Calculated properties

1. Ca(H$_2$SO$_4$)(SO$_4$)·H$_2$O (P$\bar{1}$): r²SCAN+rVV10 V/N 11.4 Å³ per atom
2. CrO (Cmcm), start: r²SCAN: spin-polarised G₀W₀@r²SCAN (with PBE+U's spin-orbit coupling added) QP gap E$_g$ (G0W0/r2SCAN, with spin-orbit interaction) 2.53 eV, splitting between majority- and minority-spin CBMs in r²SCAN-based G0W0 with spin-orbit interaction 0.00 eV, r2SCAN+G0W0+SOC separation between the conduction band edge and the lowest unoccupied d state 0.00 eV
3. yttrium zinc germanide Y$_2$ZnGe (Pmc2$_1$): r²SCAN mass per unit volume 5.64 g/cm³, cohesion energy 4.14 eV atom⁻¹, density of states at the Fermi level 0.491 per eV per atom
4. K$_2$MnO$_6$Te (P$\bar{6}$m2): r²SCAN+U formation enthalpy -1.66 eV atom⁻¹
5. NbRuAs (F-43m): GGA-PBEsol formation enthalpy -0.48 eV atom⁻¹
6. bunsenite (nickel(II) oxide), double counting: following, kelvin: 600: PBEsol+DMFT at 600 K, paramagnetic DMFT band gap in the paramagnetic phase 4.3 eV, largest PM-state long-lived site magnetic moment along one axis calculated with DMFT 1.9 μB, largest instantaneous local magnetic moment along one axis from DMFT 1.91 μB [experimental value: NiO (rocksalt, Fm-3m): band gap = 4.2 eV]
7. iron osmium oxide FeOsO$_4$ (I4$_1$md): HSE net spin moment 0.00 μB per atom
8. orthorhombic CeRuB2 (Pnma, #62): r²SCAN formation enthalpy -0.61 eV atom⁻¹
9. AgO$_3$Te (P2$_1$/m): HSE net spin moment 0.00 μB per atom
10. praseodymium ruthenium iodide Pr$_8$Ru$_4$I$_3$ (R$\bar{3}$m): r²SCAN (remark: 4f moments left out) net spin moment 0.00 μB per atom
11. TlMnO3 (C2/m): r²SCAN+U formation enthalpy -1.36 eV atom⁻¹
12. intermetallic Rh$_9$Ga$_5$ (C2/m): GGA-PBE formation enthalpy -0.48 eV atom⁻¹
13. ferrous fluoride (FeF$_2$) (C2/m): r²SCAN+U+rVV10 mass per unit volume 4.24 g/cm³, formation energy with respect to competing phases 42 meV atom⁻¹ [experimental value: FeF2 (rutile, P42/mnm): density = 4.28 g/cm³]
14. orthorhombic copper germanium selenide: r²SCAN formation enthalpy -0.29 eV atom⁻¹ [experimental value: formation enthalpy = -173.9 kJ/mol, or -0.3004 eV/atom (298 K, EMF)]
15. sodium nickel manganese oxide Na$_2$NiMnO$_4$ (P2/c): r²SCAN+U formation enthalpy -1.80 eV atom⁻¹
16. ordered Cs$_{0.5}$Li$_{0.5}$F (C2/c): r²SCAN V/N 17.8 Å³ per atom [experimental value: volume = 17.88 Å³/atom (diffraction)]